DFT results

Within GAM, Heusler AlCo2Nb (Fm-3m) (at 2 GPa) is found to have a mean atomic volume of 13.1 Å3/atom.
Within DFT-HSE06, K2SI3Br3 (Fmm2) (+2.4% biaxial strain in the (001) plane) is found to have an electron band mass of 0.32 m0.
In the lab, unstrained SiSe2 (bulk chain structure of edge-sharing tetrahedra, Ibam) shows a highest zone-centre phonon of 515 cm⁻¹ (Raman). orthorhombic silicon diselenide (biaxial ε_∥ = +3%, (001) plane) was studied in DFT (LDA) (remark: without LO-TO splitting), where its highest Γ-point phonon frequency equals 506 cm^-1.
Within DFT-PBEsol, tetragonal FeCs3O4 (I4/mmm) is found to have an enthalpy of formation of -1.26 eV per atom.
Within optB86b-vdW, monoclinic tin (C2/m) is found to have a mean density of states in a window of roughly ±0.2 eV centred on E_F of 0.039 states/eV per atom.
Sc3PtAu2 (P4/mmm) was studied in DFT-PBEsol, where its enthalpy of formation equals -0.95 eV per atom.
In experiments on P2O5 (H-form, R3c), the density is 2.3 g/cm³. Within DFT-r2SCAN, monoclinic phosphorus pentoxide (C2/c) is found to have a D_calc of 3.277 g cm⁻³, an avg. NN distance r_NN of 1.584 Å, a cell parameter a of 11.76 Å, a lattice constant b of 5.325 Å, a length of lattice vector c of 5.056 Å and a lattice angle β of the conventional cell of 114.7 deg.
Within HSEsol, orthorhombic Mn3V6TiZr2 (Immm) (under uniaxial strain of +1% in the [001] direction) is found to have a calculated electronic band gap of 0.00 eV.
BiNi2GaO6 (R3) (-1.2% biaxial strain in the (11-20) plane) was studied in HSEsol, where its max. atomic spin moment m_s equals 1.671 μ_B, its strain energy E_s equals 2.544 meV atom⁻¹ and its mean in-plane stress (negative in compression) equals -3.420 GPa.
orthorhombic Hg2Pb3S4Te (Imm2) was studied in DFT-PBEsol (remark: doubtful: it relaxed to a cell whose proportions differ from the given one's by over 8%), where its electron band mass equals 0.47 m0.
orthorhombic InGaZn2 (Pmma) was studied in DFT-PBEsol (remark: without LO-TO splitting), where its highest Γ-point phonon frequency equals 164 cm^-1.
Within DFT-PBEsol, Na3InCl6 (R3) is found to have a calculated lowest direct bandgap of 3.701 eV.
orthorhombic In2ScS4 (Imma) was studied in DFT (LDA) (remark: doubtful: it includes the strain energy of another functional's geometry), where its enthalpy of formation equals -1.17 eV per atom.
orthorhombic Nb6TiC2N5 (Imm2) was studied in TM, where its mean atomic volume equals 10.7 Å3/atom.
Within r²SCAN+D3(BJ), Bi3Se4 (R-3m) (-3% biaxial strain in the (0001) plane, other dimensions held) is found to have an avg. NN distance r_NN of 2.871 Å, a minimum first-shell coordination distance d_min of Bi of 2.820 Å and a maximum first-shell Bi–neighbour separation r_max of 3.114 Å.
As measured, TiO2 (anatase, I41/amd) has a hole mass of 0.8 m_e. Within DFT-PBEsol, tetragonal titanium dioxide (P41212) (remark: doubtful) is found to have a reciprocal of the direction-averaged inverse hole effective mass of 1.281 m0.
Within DFT-PBEsol, trigonal Ga3PAsSb (P3m1) (P3m1 ordering, 17% unlike pairs) is found to have an enthalpy of formation of -0.22 eV per atom.
cubic Cr2CdTe4 (Fd-3m) was studied in MACE-MPA-0 (machine-learned potential), where its polycrystalline longitudinal sound velocity equals 3.566 km/s, its transverse acoustic velocity v_T in polycrystalline form equals 1.756 km/s and its Debye temperature Θ_D from the average sound velocity equals 191.2 K.
Mn23C6 (Fm-3m) (at 3 GPa) was studied in DFT-PBEsol (remark: doubtful), where its magnetic moment per atom equals 0.36 μ_B/atom.
Experiment gives C6H11AuCl2S3 (P212121) a volume of 12.47 Å³/atom (173 K, diffraction). C6H11AuCl2S3 (P212121) was studied in r²SCAN+D3(BJ) (remark: doubtful: the cell isn't fully relaxed), where its mean atomic volume equals 12.0 Å3/atom.
tetragonal Mn3TaZr2 (P4/mmm) (under uniaxial strain of +1.6% in the [001] direction) was studied in DFT-PBEsol (remark: doubtful), where its spin polarization near E_F equals -30.05 % and its max. atomic spin moment m_s equals 0.622 μ_B.
Within DFT (LDA), hexagonal silver cyanide (P6mm) is found to have an electron band mass of 0.43 m0.
trigonal bismuth selenobromide (P3m1) was studied in OFR2 (remark: doubtful: it includes the strain energy of another functional's geometry), where its enthalpy of formation equals -0.68 eV per atom.
Within vdW-DF-C09, orthorhombic Fe2S2ClI (Pmm2) is found to have a magnetic moment per atom of 0.31 μ_B/atom.
cubic Rh4Ti4Sb3As (P-43m) was studied in DFT-r2SCAN, where its electron band mass equals 0.61 m0.
Within r²SCAN+D3(BJ), C12H12P2S2 (P-1) (at 3 GPa) is found to have a mean atomic volume of 9.4 Å3/atom.
ScIr2Ga (Fm-3m) was studied in DFT (LDA), where its mean atomic volume equals 14.5 Å3/atom.
monoclinic Al2Zn2SiGeO8F2 (C2) was studied in DFT-HSE06, where its calculated lowest direct bandgap equals 5.186 eV.
Within MS0, orthorhombic AlIn4P4Sb (Imm2) is found to have a calculated electronic band gap of 0.66 eV.
trigonal NiPtFe8 (P3m1) was studied in PET-OMat-S (machine-learned potential), where its lowest zone-center optical phonon frequency (negative if imaginary) equals 31.76 cm^-1.
Within PET-OMAD-S (machine-learned potential), orthorhombic Nb4Ti2ZrHfGe4 (Amm2) (at 16 GPa) is found to have a mean atomic volume of 15.8 Å3/atom.
Within DFT-r2SCAN, tetragonal CoW6Ta (P4/mmm) is found to have a D_calc of 17.79 g cm⁻³, an avg. NN distance r_NN of 2.723 Å, a cell parameter a of 4.469 Å, a length of lattice vector c of 6.276 Å and an average of the 8 shortest interatomic distances from the Co site of 2.715 Å.